1. CaNi<sub>2</sub>F<sub>6</sub> (space group C2/m, #12): DD-RSH-CAM computed electronic band gap 11.21 eV
2. MgZrPdZn(110) surface (space group F-43m, #216), d<sub>slab</sub> = 13.7 Å: HISS computed electronic band gap 0.00 eV
3. TaW<sub>3</sub> (space group Immm, #71): DFT (PBEsol) computed electronic band gap 0.00 eV
4. Zn<sub>7</sub>Al (space group I4/mmm, #139): HISS computed electronic band gap 0.00 eV
5. BaSrIrGa(11-20) surface (space group R3m, #160), d<sub>slab</sub> = 6.5 Å: HSEsol+SOC computed electronic band gap 0.00 eV
6. Mg4SnSb (space group P4/mmm), (101) surface, 11.8 Å film: HSE06 hybrid DFT computed electronic band gap 0.00 eV
7. YScAlN<sub>3</sub> (space group Cm, #8): GW (G₀W₀@r²SCAN) computed electronic band gap 1.51 eV
8. PdNi<sub>3</sub>(11-20) surface (space group R-3m, #166), d<sub>slab</sub> = 6.4 Å: r2SCAN meta-GGA computed electronic band gap 0.00 eV
9. Hf<sub>4</sub>PdCu (space group P4/mmm, #123): HSEsol computed electronic band gap 0.00 eV
10. Sc4SiPS2 (space group I-4m2), (100) surface, 13.1 Å film: HISS computed electronic band gap 0.00 eV
11. InGa3P2As2 (space group Cm), (010) surface, 4.0 Å film: BLYP+D3 computed electronic band gap 1.81 eV
12. Sc<sub>2</sub>CoAl<sub>3</sub>(10-10) surface (space group P6<sub>3</sub>/mmc, #194), d<sub>slab</sub> = 13.6 Å: HSE06 hybrid DFT computed electronic band gap 0.00 eV
13. KNaEuNbO<sub>5</sub>(100) surface (space group P4/nmm, #129), d<sub>slab</sub> = 8.5 Å: HSE06 hybrid DFT computed electronic band gap 3.49 eV
14. Ga4AlSb5 (space group I-4m2), (100) surface, 4.3 Å film: HISS computed electronic band gap 1.76 eV; vs measured: Al0.2Ga0.8Sb (alloy, F-43m): band gap 0.94 eV (300 K, cast ingot, p-type 8.6e17 to 2.8e18 cm-3, optical)
15. Zr<sub>6</sub>AlO(11-20) surface (space group R-3, #148), d<sub>slab</sub> = 12.5 Å: vdW-DF3-opt1 computed electronic band gap 0.00 eV
16. CoCu<sub>4</sub>, film, in (0001) orientation,, ~10 Å thick ({111} of the parent cubic lattice), outermost Cu replaced by Ag: HSE03 computed electronic band gap 0.00 eV
17. Zr4GaSi (space group I422): r²SCAN+SOC computed electronic band gap 0.00 eV
18. Pd<sub>3</sub>Ge<sub>4</sub> (space group R-3m, #166): vdW-DF3-opt1 computed electronic band gap 0.00 eV
19. HfTi6Sn4 (space group R-3m), (10-11) surface, 9.5 Å film: r2SCAN meta-GGA computed electronic band gap 0.00 eV
20. Ni<sub>3</sub>Sn<sub>2</sub> (space group R-3m, #166): HISS computed electronic band gap 0.00 eV
21. ordered Cs<sub>0.5</sub>Li<sub>0.5</sub>I (space group P4/nmm, #129): evGW0@PBEsol computed electronic band gap 5.32 eV
22. ordered AlP<sub>0.2</sub>As<sub>0.2</sub>Sb<sub>0.6</sub>(010) surface (space group Imm2, #44), d<sub>slab</sub> = 6.3 Å: HSE12 computed electronic band gap 0.57 eV
23. SrCu2SiS4 (space group I-42m), (100) surface, 9.2 Å film: r2SCAN meta-GGA computed electronic band gap 1.65 eV; vs measured: bulk SrCu2SiS4 (P3121): band gap 3.04 eV (powder, 295 K, diffuse reflectance)
24. Cd2ZnSSe2 (space group P3m1), (11-20) surface, 10.3 Å film: r2SCAN meta-GGA computed electronic band gap 1.94 eV